{"formula": "tetragonal thallium indium ditelluride", "sg": "I4/mcm", "xc": "HSE06", "calculated lowest direct band-gap energy E_dir [eV]": 1.212}
{"formula": "CaCN2", "sg": "R-3m", "xc": "PBE0@PBE", "calculated lowest direct band-gap energy E_dir [eV]": 6.392}
{"formula": "tetragonal barium tungstate", "xc": "HSE06@PBE", "calculated lowest direct band-gap energy E_dir [eV]": 6.503}
{"formula": "Mg₃NF₃", "sg": "Pm3̄m", "case": "(111) in-plane biaxial strain of +2.4%, no out-of-plane cell relaxation", "xc": "LDA", "calculated lowest direct band-gap energy E_dir [eV]": 3.451}
{"formula": "rock-salt SnS", "sg": "Fm-3m", "measured": "SnS (orthorhombic, Pnma): smallest direct gap 1.3 eV (approximate)", "xc": "PBEsol+SOC", "calculated lowest direct band-gap energy E_dir [eV]": 0.159}
{"formula": "B1 silver(I) chloride", "case": "under 2 GPa pressure", "measured": "AgCl (Fm-3m) at ambient pressure: smallest direct gap 5.15 eV", "xc": "PBEsol", "calculated lowest direct band-gap energy E_dir [eV]": 3.147}
{"formula": "antifluorite Na2S", "sg": "Fm-3m", "xc": "PBE", "calculated lowest direct band-gap energy E_dir [eV]": 2.548}
{"formula": "2H-LiNbS2", "sg": "P63/mmc", "xc": "PBEsol", "calculated lowest direct band-gap energy E_dir [eV]": 1.617}
{"formula": "double perovskite barium magnesium tungstate", "xc": "LDA", "calculated lowest direct band-gap energy E_dir [eV]": 2.928}
{"formula": "ordered Si₀.₅Ge₀.₅", "sg": "P3̄m1", "case": "+1% biaxial strain parallel to (0001)", "xc": "r2SCAN", "calculated lowest direct band-gap energy E_dir [eV]": 0.270}
{"formula": "cubic boron phosphide", "case": "+2.4% biaxial strain parallel to (001)", "measured": "BP (F-43m): smallest direct gap 4.25 eV (film, photo- and electroreflectance)", "xc": "WC", "calculated lowest direct band-gap energy E_dir [eV]": 3.020}
{"formula": "2H-copper indium oxide", "xc": "WC", "calculated lowest direct band-gap energy E_dir [eV]": 0.602}
{"formula": "zinc-blende aluminium phosphide", "sg": "F4̄3m", "measured": "smallest direct gap 3.62 eV (experimental value from Madelung's handbook)", "xc": "HSE06@PBE", "calculated lowest direct band-gap energy E_dir [eV]": 4.145}
{"formula": "InGa3As4", "sg": "I-42m", "measured": "In0.25Ga0.75As (alloy, F-43m): band gap 1.18 eV (film, strained on GaAs, optical measurement)", "xc": "r2SCAN", "calculated lowest direct band-gap energy E_dir [eV]": 0.612}
{"formula": "lithium zinc nitride", "sg": "F4̄3m", "measured": "band gap 1.98 eV (photoacoustic spectroscopy)", "xc": "LDA", "calculated lowest direct band-gap energy E_dir [eV]": 0.737}
{"formula": "wurtzite GaN", "sg": "P63mc", "measured": "band gap 3.4 eV (wurtzite, optical)", "xc": "PBEsol", "calculated lowest direct band-gap energy E_dir [eV]": 1.896}